Computed values

compound; space group; system; method; result; experimental value
MgPb3S4; Pm-3m; -; r²SCAN; "crystal density 6.457 g/cm3; average distance from each atom to its closest neighbor 2.920 Å; lattice parameter a 5.839 Å; average distance from Pb to its 6 nearest neighbors 2.920 Å; average distance from Mg to its 6 nearest neighbors 2.920 Å"; -
F6 K2 Na1 Rh1; Fm-3m, #225; -; GGA-PBEsol; "crystal density 3.635 g/cm3; average distance from each atom to its closest neighbor 2.191 Å; lattice parameter a 8.346 Å; mean Rh-site bond distance (CN = 6) 1.973 Å"; density 3.57 g/cm³ (elpasolite, powder), a = 8.362 Å (powder, diffraction)
As1 Li2 P1 Zn2; P-4m2, #115; 2 + 2 superlattice; GGA-PBEsol; "crystal density 4.314 g/cm3; average distance from each atom to its closest neighbor 2.493 Å; lattice parameter a 4.083 Å; lattice constant c 11.57 Å; average distance from P to its 8 nearest neighbors 2.479 Å; average distance from As to its 8 nearest neighbors 2.525 Å"; -
Sc2InGaN4; Cmmm; -; r²SCAN; "crystal density 6.053 g/cm3; average distance from each atom to its closest neighbor 2.201 Å; lattice parameter a 6.336 Å; b-axis length 9.087 Å; lattice constant c 3.150 Å; mean Ga-site bond distance (CN = 6) 2.181 Å"; -
antifluorite Be2C; -; +3% biaxial strain in the (001) plane; GGA-PBEsol; "crystal density 2.343 g/cm3; average distance from each atom to its closest neighbor 1.905 Å; shortest center-to-vertex distance in the Be coordination polyhedron 1.905 Å; longest Be–neighbour distance in the first coordination sphere 1.905 Å; out-of-plane strain normal to (001) -0.153 %"; unstrained Be2C (Fm-3m): density 2.44 g/cm³ (ceramic, true specific gravity)
scheelite-type SrWO4; -; -; GGA-PBEsol; "crystal density 6.407 g/cm3; average distance from each atom to its closest neighbor 1.925 Å; lattice parameter a 5.419 Å; average distance from Sr to its 8 nearest neighbors 2.577 Å"; density 6.354 g/cm³ (scheelite), a = 5.4, c = 11.91 Å (scheelite type)
Ca1 Hg2; P6/mmm, #191; -; r²SCAN; "crystal density 9.560 g/cm3; average distance from each atom to its closest neighbor 3.029 Å; lattice parameter a 4.943 Å; lattice constant c 3.623 Å; mean Ca-site bond distance (CN = 14) 3.415 Å"; a = 4.887, c = 3.573 Å (cell quoted from ICSD entry 58901)
ordered Cs0.5K0.5F; P4/mmm, #123; -; GGA-PBEsol; "crystal density 3.750 g/cm3; average distance from each atom to its closest neighbor 2.847 Å; average distance from Cs to its 6 nearest neighbors 2.854 Å; average distance from K to its 6 nearest neighbors 2.854 Å"; -
Al1 B1 N2; Pmc21, #26; -; GGA-PBEsol; "crystal density 3.396 g/cm3; average distance from each atom to its closest neighbor 1.657 Å; lattice parameter a 2.817 Å; b-axis length 5.014 Å; lattice constant c 4.556 Å; mean B-site bond distance (CN = 4) 1.620 Å"; -
rock-salt NbC; Fm-3m, #225; +2% biaxial strain in the (001) plane; GGA-PBEsol; "crystal density 7.651 g/cm3; average distance from each atom to its closest neighbor 2.211 Å; shortest center-to-vertex distance in the Nb coordination polyhedron 2.211 Å; longest Nb–neighbour distance in the first coordination sphere 2.269 Å; out-of-plane strain normal to (001) -0.635 %"; unstrained NbC (face-centred cubic, Fm-3m): density 7.82 g/cm³
ordered Mg0.5Cd0.5Te; Cm, #8; -; GGA-PBEsol; "crystal density 4.811 g/cm3; average distance from each atom to its closest neighbor 2.793 Å; lattice parameter a 16.90 Å; b-axis length 4.579 Å; lattice constant c 7.900 Å; cell angle beta (conventional cell) 117.7 °"; -
Al2 Ga1 P2 Sb1; P3m1, #156; -; GGA-PBEsol; "crystal density 3.688 g/cm3; average distance from each atom to its closest neighbor 2.411 Å; lattice parameter a 4.020 Å; lattice constant c 9.889 Å; mean Sb-site bond distance (CN = 4) 2.583 Å"; -
TiSe2; Pbcn; -; r²SCAN; "crystal density 5.150 g/cm3; average distance from each atom to its closest neighbor 2.469 Å; lattice parameter a 5.726 Å; b-axis length 7.380 Å; lattice constant c 6.280 Å; mean Se-site bond distance (CN = 3) 2.558 Å"; TiSe2 (hexagonal, P-3m1): density 5.26 g/cm³
Ti2AlC MAX phase; P63/mmc; -; GGA-PBEsol; "crystal density 4.107 g/cm3; average distance from each atom to its closest neighbor 2.285 Å; lattice parameter a 3.038 Å; lattice constant c 13.63 Å; mean Ti-site bond distance (CN = 3) 2.090 Å"; density 4.1 g/cm³ (211 MAX phase), a = 3.04 Å (Cr2AlC type)
Pb1 Sr3 Te4; Pm-3m, #221; -; GGA-PBEsol; "crystal density 5.713 g/cm3; average distance from each atom to its closest neighbor 3.290 Å; lattice parameter a 6.581 Å; average distance from Sr to its 6 nearest neighbors 3.290 Å; average distance from Pb to its 6 nearest neighbors 3.290 Å"; -
TaRuGe; P4/nmm; -; GGA-PBEsol; "crystal density 12.57 g/cm3; average distance from each atom to its closest neighbor 2.596 Å; lattice parameter a 3.853 Å; lattice constant c 6.311 Å; mean Ta-site bond distance (CN = 9) 2.733 Å"; -
rock-salt PbSe; Fm-3m, #225; +1.5% uniaxial strain along [001]; GGA-PBEsol; "crystal density 8.283 g/cm3; average distance from each atom to its closest neighbor 3.045 Å; shortest center-to-vertex distance in the Pb coordination polyhedron 3.045 Å; longest Pb–neighbour distance in the first coordination sphere 3.094 Å; strain averaged over the two transverse directions -0.113 %"; unstrained PbSe (rock salt, Fm-3m): density 8.3 g/cm³ (300 K)
hexagonal NbB2; -; -; GGA-PBEsol; "crystal density 6.971 g/cm3; average distance from each atom to its closest neighbor 2.001 Å; lattice parameter a 3.097 Å; lattice constant c 3.285 Å; mean Nb-site bond distance (CN = 12) 2.428 Å"; density 6.8 g/cm³ (hexagonal, 298 K), a = 3.102 Å
N2 Nb1 Ti1; P-6m2, #187; -; GGA-PBEsol; "crystal density 6.939 g/cm3; average distance from each atom to its closest neighbor 2.165 Å; lattice parameter a 2.907 Å; lattice constant c 5.520 Å; mean Nb-site bond distance (CN = 6) 2.189 Å"; -
C1 Ca1 P2; R-3m, #166; -; r²SCAN; "crystal density 1.751 g/cm3; average distance from each atom to its closest neighbor 1.966 Å; lattice parameter a 4.600 Å; lattice constant c 17.70 Å; d_avg (P site to first-shell neighbours) 1.633 Å"; -
AuCu3-type YIn3; -; +1.5% biaxial strain in the (001) plane; GGA-PBEsol; "crystal density 7.411 g/cm3; average distance from each atom to its closest neighbor 3.237 Å; shortest center-to-vertex distance in the Y coordination polyhedron 3.237 Å; longest Y–neighbour distance in the first coordination sphere 3.277 Å; out-of-plane strain normal to (001) -0.955 %"; -
Au2 S1; Pn-3m, #224; +1% biaxial strain in the (001) plane; r²SCAN; "crystal density 9.620 g/cm3; average distance from each atom to its closest neighbor 2.286 Å; shortest center-to-vertex distance in the Au coordination polyhedron 2.286 Å; longest Au–neighbour distance in the first coordination sphere 2.286 Å; out-of-plane strain normal to (001) -1.831 %"; unstrained Au2 S1 (cubic, Pn-3m): density 11 g/cm³ (298 K)
CsCl-type RhAl; -; -; GGA-PBEsol; "crystal density 8.214 g/cm3; average distance from each atom to its closest neighbor 2.574 Å; lattice parameter a 2.972 Å; mean Al-site bond distance (CN = 8) 2.574 Å"; density 8.1 g/cm³ (X-ray), a = 2.981 Å (B2)
Mo1 Nb1 V1; I4mm, #107; -; GGA-PBEsol; "crystal density 8.737 g/cm3; average distance from each atom to its closest neighbor 2.667 Å; lattice parameter a 3.111 Å; lattice constant c 9.421 Å; mean V-site bond distance (CN = 8) 2.686 Å"; -
Cu1 Pd3; Pm-3m, #221; -; GGA-PBEsol; "crystal density 11.51 g/cm3; average distance from each atom to its closest neighbor 2.693 Å; lattice parameter a 3.809 Å; average distance from Pd to its 12 nearest neighbors 2.693 Å; average distance from Cu to its 12 nearest neighbors 2.693 Å"; -
Ni2C; I4/mcm; -; GGA-PBEsol; "crystal density 8.478 g/cm3; average distance from each atom to its closest neighbor 2.064 Å; lattice parameter a 4.719 Å; lattice constant c 4.552 Å; mean C-site bond distance (CN = 10) 2.106 Å"; -
normal spinel Mg2TiO4; -; -; GGA-PBEsol; "crystal density 3.626 g/cm3; average distance from each atom to its closest neighbor 1.908 Å; lattice parameter a 8.377 Å; mean Ti-site bond distance (CN = 4) 1.839 Å"; density 3.52 g/cm³ (single crystal, synthetic octahedral crystals, specific gravity), a = 8.45 Å (cubic spinel, ceramic, slowly cooled from 1000 C, X-ray diffraction)
Cs2NaVCl6; Fm-3m; -; r²SCAN; "crystal density 3.329 g/cm3; average distance from each atom to its closest neighbor 2.686 Å; lattice parameter a 10.33 Å; mean V-site bond distance (CN = 6) 2.397 Å"; a = 10.35 Å
B2 RuGa; Pm-3m, #221; +1% biaxial strain in the (110) plane; GGA-PBEsol; "crystal density 10.49 g/cm3; average distance from each atom to its closest neighbor 2.584 Å; shortest center-to-vertex distance in the Ga coordination polyhedron 2.584 Å; longest Ga–neighbour distance in the first coordination sphere 2.615 Å; out-of-plane strain normal to (110) -0.795 %"; -
Ga1 P1; -; -0.8% biaxial strain in the (001) plane; GGA-PBEsol; "crystal density 4.201 g/cm3; average distance from each atom to its closest neighbor 2.347 Å; shortest center-to-vertex distance in the Ga coordination polyhedron 2.347 Å; longest Ga–neighbour distance in the first coordination sphere 2.347 Å; out-of-plane strain normal to (001) 0.687 %"; unstrained Ga1 P1 (F-43m): density 4.1297 g/cm³ (single crystal, 300 K)
Te1 Zn1; P63/mmc, #194; -; GGA-PBEsol; "crystal density 7.010 g/cm3; average distance from each atom to its closest neighbor 2.838 Å; lattice parameter a 3.998 Å; lattice constant c 6.603 Å; shortest Zn nearest-neighbor distance 2.838 Å"; Te1 Zn1 (sphalerite type, F-43m): density 5.641 g/cm³ (298 K, X-ray diffraction)
Na; Im-3m, #229; -; GGA-PBEsol; "crystal density 1.051 g/cm3; average distance from each atom to its closest neighbor 3.614 Å; lattice parameter a 4.173 Å; mean Na-site bond distance (CN = 8) 3.614 Å"; density 0.971 g/cm³ (cubic, 298 K), a = 4.291 Å (cI2)